Computed values

| crystal | space group | system | lab value | method | remark | result |
|---|---|---|---|---|---|---|
| ZrMo2O8 | C2/m | - | - | r2SCAN meta-GGA | - | calculated widest gap near the Fermi level 3.304 eV; calculated gap between filled and empty levels 3.304 eV |
| scheelite-type WBaO4 | - | - | - | HSE06 hybrid DFT | - | calculated widest gap near the Fermi level 6.340 eV; calculated gap between filled and empty levels 6.340 eV |
| CdO | #186 | neutral interstitial H (H(i)), supercell of 32 atoms | CdO (Fm-3m): optical gap = 2.3 eV (undoped) | HSE06 hybrid DFT | - | calculated widest gap near the Fermi level 0.813 eV; calculated gap between filled and empty levels 0.000 eV |
| Sr2GaTaO6 | Fm-3m | neutral O vacancy, 40-atom cell | - | r2SCAN meta-GGA | - | calculated widest gap near the Fermi level 2.797 eV; calculated gap between filled and empty levels 2.797 eV |
| La3LuO6 | Pm | neutral O vacancy (site 2 of 6), 30-atom cell | - | GGA-PBEsol | - | calculated widest gap near the Fermi level 2.921 eV; calculated gap between filled and empty levels 0.256 eV |
| SnGeO3 | P21/c | - | - | HLE16 | - | calculated widest gap near the Fermi level 2.614 eV; calculated gap between filled and empty levels 2.614 eV |
| Bi2Pb2S3Po2 | #164 | - | - | HSE06 hybrid DFT | - | calculated widest gap near the Fermi level 0.619 eV; calculated gap between filled and empty levels 0.619 eV |
| SnSi15 | Pmm2 | - | - | HSE06 hybrid DFT | - | calculated widest gap near the Fermi level 0.852 eV; calculated gap between filled and empty levels 0.852 eV |
| In8Te3Se4S | Pm | - | - | HSE06+D3(BJ) | - | calculated widest gap near the Fermi level 1.083 eV; calculated gap between filled and empty levels 1.083 eV |
| VMg6CaO8 | #123 | neutral missing Mg atom (Va(Mg)) (site 2 of 3), supercell of 32 atoms | - | r2SCAN meta-GGA | doubtful: the run may have ended in a false, metastable or unconverged electronic or spin state | calculated widest gap near the Fermi level 0.891 eV; calculated gap between filled and empty levels 0.000 eV |
| Ba3InSe4Cl | I4/mcm | neutral Ba vacancy (14-fold site), 36-atom cell | - | HSE06 hybrid DFT | - | calculated widest gap near the Fermi level 2.898 eV; net spin moment of the cell 2 μB; largest spin moment on one atom 0.127 μB |
| WSnAl2O8 | #8 | neutral missing Al atom (v(Al)) (site 2 of 2), supercell of 36 atoms | - | r2SCAN0 | - | calculated widest gap near the Fermi level 2.297 eV; calculated gap between filled and empty levels 1.488 eV; net spin moment of the cell 3 μB; largest spin moment on one atom 0.733 μB |
| MnK2Cl4Br2 | #139 | Re on the Mn site (Re(Mn)), 1/4 substitution | - | GW (G0W0@r2SCAN) | doubtful | calculated widest gap near the Fermi level 2.216 eV |
| kesterite SnZnCu2Se4 | #82 | Ge on the Sn site (Ge(Sn)), 1/4 substitution | undoped SnZnCu2Se4 (kesterite, I-4): band gap = 1.0 eV (approximate value) | HSE06 hybrid DFT | doubtful | calculated widest gap near the Fermi level 0.853 eV |
| InGa3Se2S2 | P-3m1 | - | - | HISS | - | calculated widest gap near the Fermi level 2.291 eV; calculated gap between filled and empty levels 2.291 eV |
| CaTl2Br4 | P-1 | neutral H interstitial, 35-atom cell | - | B1WC | - | calculated widest gap near the Fermi level 3.437 eV; net spin moment of the cell 1 μB; largest spin moment on one atom 0.088 μB |
| LiCsI2 | #129 | neutral missing Li atom (v(Li)), supercell of 64 atoms | - | GGA-PBEsol | - | calculated widest gap near the Fermi level 3.559 eV; calculated gap between filled and empty levels 0.000 eV |
| CsCeCuS3 | Cmcm | - | - | HSE06 hybrid DFT | - | calculated widest gap near the Fermi level 1.904 eV; calculated gap between filled and empty levels 1.904 eV |
| LaK3Br6 | #148 | - | - | vdW-DF3-opt2 | - | calculated widest gap near the Fermi level 3.890 eV; calculated gap between filled and empty levels 3.890 eV |
| Ba2MgSeO6 | Fm-3m | neutral H interstitial, 40-atom cell | - | HSE06 hybrid DFT | - | calculated widest gap near the Fermi level 1.378 eV; calculated gap between filled and empty levels 0.875 eV; net spin moment of the cell 1 μB; largest spin moment on one atom 0.176 μB |
| chalcopyrite ZnGeP2 | - | Pb on the Ge site (Pb(Ge)), 25% Pb substitution | undoped ZnGeP2 (I-42d): band gap = 2.0 eV (single crystal, absorption edge and electroreflectance) | r2SCAN meta-GGA | - | calculated widest gap near the Fermi level 0.872 eV; calculated gap between filled and empty levels 0.872 eV |
| Cr5Ba5O14 | #164 | - | - | PBEsol0 | not the ground state; doubtful | calculated widest gap near the Fermi level 2.530 eV |
| Mg2MoInO6 | R3 | Ca substituting for Mg (site 1 of 2), 1 in 8 | - | PBE0-1/3 | doubtful: the run may have ended in a false, metastable or unconverged electronic or spin state | calculated widest gap near the Fermi level 1.885 eV; calculated gap between filled and empty levels 0.000 eV |
| BaTlAs | P3m1 | - | - | HSE06 hybrid DFT | - | calculated widest gap near the Fermi level 1.414 eV; calculated gap between filled and empty levels 1.414 eV |
| Y3Sc2InN6 | P-3m1 | neutral Y-on-Sc antisite, 36-atom cell | - | GGA-PBEsol | - | calculated widest gap near the Fermi level 0.394 eV; calculated gap between filled and empty levels 0.394 eV |
| rhombohedral MoS2 | - | As on the Mo site (As(Mo)), 1/16 substitution | - | r2SCAN+D3(BJ) | - | calculated widest gap near the Fermi level 0.503 eV; calculated gap between filled and empty levels 0.000 eV |
| BiZn3Y3Cs3Se8 | #1 | two solute atoms near each other | - | HSE06 hybrid DFT | - | calculated widest gap near the Fermi level 1.360 eV; calculated gap between filled and empty levels 1.360 eV |
| ZnCu2SiS4 | #31 | - | band gap = 3.04 eV (orthorhombic, wurtzite-derived) | DFT-LDA | - | calculated widest gap near the Fermi level 1.588 eV; calculated gap between filled and empty levels 1.588 eV |
| Mg2Sn2GeO8 | C2/m | Ga substituting for Sn, 1 in 4 | - | r2SCAN meta-GGA | - | calculated widest gap near the Fermi level 2.719 eV; calculated gap between filled and empty levels 0.436 eV |
| SnCd2Pb4Te7 | #8 | - | - | HSE06 hybrid DFT | - | calculated widest gap near the Fermi level 0.472 eV; calculated gap between filled and empty levels 0.472 eV |
| MgCdZn2S4 | I-42m | Al substituting for Zn, 1 in 8 | - | HSE06 hybrid DFT | - | calculated widest gap near the Fermi level 3.034 eV; calculated gap between filled and empty levels 0.000 eV |
| SrSiO3 | #221 | - | - | GGA-PBEsol | - | calculated widest gap near the Fermi level 2.967 eV; calculated gap between filled and empty levels 2.967 eV |